Simulation summary

According to PET-OMAD-S (machine-learned potential), Y3Sc2InN6 (P3m1) has a bulk modulus B of 174 GPa.

According to HSEsol, ordered Cd0.5Zn0.5O (P3m1) (+1.5% biaxial strain in the (0001) plane, other dimensions held) (remark: doubtful: it includes the strain energy of another functional's geometry) has an E_strain of 22.31 meV per atom.

According to MACE-MPA-0 (machine-learned potential), PtNi3 (P2/m) has a V/N of 12.5 Å³/atom.

At the DFT (PBEsol) level, ScInB2O6 (R-3) (+2.4% uniaxial strain along [1-100]) shows a mean ε_trans of -0.835 %.

According to LDA (VWN), LiScO2 (I41/amd) (remark: doubtful) has a directionally averaged hole effective mass (harmonic mean) of 1.364 m_e.

According to r²SCAN+D4, InGa2AlSe6 (R3) has a calculated band gap of 0.15 eV.

According to DFT (PBEsol), Fe9AuSn2 (Cmmm) has a density of states N(E) averaged over approximately E_F ± 0.4 eV of 0.767 states/eV per atom, a spin polarisation of the electronic states near the Fermi level of -44.77 % and a largest local magnetic moment (spin contribution) of 2.383 μB.

At the MACE-MPA-0 (machine-learned potential) level, MnHfSi (P63/mmc) shows a ΔH_f of -0.48 eV/atom.

According to DFT (PBEsol), ZnGeN2 (R3m) has a unit cell dimension a of 3.183 Å, a cell parameter along the c axis of 15.76 Å, a density of 5.981 g/cm3 and an average nearest-neighbour interatomic distance of 1.873 Å.

In the lab, SrCoO3 (Pm-3m) shows a saturation moment per atom of 0.5 μB (cubic perovskite). At the LDA+U level, perovskite SrCoO3 shows a magnetization M of 0.58 μB per atom.

At the DFT (PBEsol) level, SrRuO3 (Pnma) shows a longest O–neighbour distance in the first coordination sphere of 1.982 Å.

According to DFT (PBEsol), CoAu2CuSn4 (P2/m) (+0.75% uniaxial strain along [001]) has a V/N of 19.6 Å³/atom.

According to PET-MAD-S 1.6 (machine-learned potential), W2MoO9 (Cmmm) has a bulk modulus B of 167 GPa.

At the DFT (PBE) level, MgCdZn2O4 (Amm2) (-2.4% biaxial strain in the (001) plane) shows a unit cell dimension a of 3.274 Å, a cell length b of 7.802 Å, a cell parameter along the c axis of 8.568 Å, a density of 5.030 g/cm3, an average nearest-neighbour interatomic distance of 1.997 Å and a shortest O–neighbor distance in the first coordination shell of 1.967 Å.

At the rev-vdW-DF2 level, WMo3S4Te4 (Pm) (+3% biaxial strain in the (001) plane) shows a unit cell dimension a of 5.937 Å, a cell length b of 3.445 Å, a cell parameter along the c axis of 13.38 Å, a density of 6.738 g/cm3, an average nearest-neighbour interatomic distance of 2.541 Å and a shortest Mo–neighbor distance in the first coordination shell of 2.436 Å.

At the DFT (PBEsol) level, WMoRu2Co4 (Amm2) (+3% biaxial strain in the (001) plane, other dimensions held) shows an average nearest-neighbour interatomic distance of 2.546 Å, a shortest Co–neighbor distance in the first coordination shell of 2.534 Å and a longest Co–neighbour distance in the first coordination sphere of 2.697 Å.